Calculations on Ba3Sn2Ge2 (space group Immm) with DFT-r2SCAN yield a volume of 34.6 Å³/atom.

With DFT-r2SCAN, we obtain for Fe6CoGe (space group P4/mmm) a volume of 11.9 Å³/atom.

Calculations on K3TlPu2Se6 (space group C2/m) with r2SCAN+rVV10 yield a volume of 30.4 Å³/atom.

Calculations on In9GaSn2 (space group Pmmm) with DFT-r2SCAN yield a volume of 25.9 Å³/atom.

Calculations on Sr2LaRh (space group P4/nmm) with DFT-r2SCAN yield a volume of 39.8 Å³/atom.

Calculations on AgSn2Se3 (space group Immm) with DFT-r2SCAN yield a volume of 24.4 Å³/atom.

With DFT-r2SCAN, we obtain for TaFe2Ni (space group P4/mmm) a volume of 12.4 Å³/atom.

With DFT-r2SCAN, we obtain for Mn2GaN (space group P63/mmc) a volume of 12.0 Å³/atom.

As measured, C14H14B2CuN2O8S4 (P-1) has a volume of 11.39 Å³/atom (298 K, diffraction). Calculations on C14H14B2CuN2O8S4 (space group P-1) with r2SCAN+rVV10 yield a volume of 10.7 Å³/atom.

Calculations on Na2CoMn2S6 (space group C2/m) with DFT-r2SCAN yield a volume of 18.6 Å³/atom.

With r2SCAN+U, we obtain for Li4Cr3Ti3Sn2O16 (space group Cm) a volume of 10.4 Å³/atom.

With r2SCAN+rVV10, we obtain for TlHg6Se4Br5 (space group I4/m) a volume of 28.8 Å³/atom.

Calculations on C4H6ClNO6S2 (space group P212121) with r2SCAN+rVV10 yield a volume of 11.4 Å³/atom.

With r2SCAN+rVV10, we obtain for Ba4AgInSe6 (space group P21/c) a volume of 30.9 Å³/atom.

With DFT-r2SCAN, we obtain for Sr3MgGe2 (space group Ibam) a volume of 31.4 Å³/atom.

Calculations on LaGaSb2 (space group P6/mmm) with r2SCAN+rVV10 yield a volume of 27.3 Å³/atom.

With DFT-r2SCAN, we obtain for Ba2Pd3Sn4Bi (space group P-4m2) a volume of 26.4 Å³/atom.

Calculations on Sc5MgZn3 (space group P63/mcm) with DFT-r2SCAN yield a volume of 20.1 Å³/atom.

Calculations on Bi2AlS4Br (space group C2/m) with r2SCAN+rVV10 yield a volume of 23.7 Å³/atom.

With DFT-r2SCAN, we obtain for Ti2V3Ni (space group R-3m) a volume of 14.1 Å³/atom.

When KI (Fm-3m) is measured, the volume is 43.78 Å³/atom (diffraction). Calculations on potassium iodide (space group Pm-3m) with r2SCAN+rVV10 yield a volume of 38.1 Å³/atom.

Calculations on scandium(III) selenide (space group P-1) with DFT-r2SCAN yield a volume of 24.4 Å³/atom.

Calculations on MgMnRh4Ga2 (space group P4/mmm) with DFT-r2SCAN yield a volume of 13.8 Å³/atom.

With DFT-r2SCAN, we obtain for Ba12IrAg6 (space group R-3) a volume of 45.5 Å³/atom.

With r2SCAN+rVV10, we obtain for C20H24CdCl2N8 (space group P-1) a volume of 10.1 Å³/atom.

In the lab, C5H13N3O4S (P-1) shows a volume of 9.61 Å³/atom (293 K, diffraction). Calculations on C5H13N3O4S (space group P-1) with r2SCAN+rVV10 yield a volume of 8.8 Å³/atom.

With r2SCAN+U, we obtain for NaTl2UCl6 (space group C2/m) a volume of 30.7 Å³/atom.

With DFT-r2SCAN, we obtain for WRuRhPt (space group Pmmm) a volume of 14.4 Å³/atom.

With DFT-r2SCAN, we obtain for Cu4SBr3 (space group Pmn21) a volume of 21.4 Å³/atom.

Calculations on C5H11NO2 (space group Pnma) with r2SCAN+rVV10 yield a volume of 7.5 Å³/atom.

Calculations on Ti2Ni9As (space group P4/mmm) with DFT-r2SCAN yield a volume of 11.3 Å³/atom.

Calculations on Nb2Ru2SbAs (space group Pm) with DFT-r2SCAN yield a volume of 18.5 Å³/atom.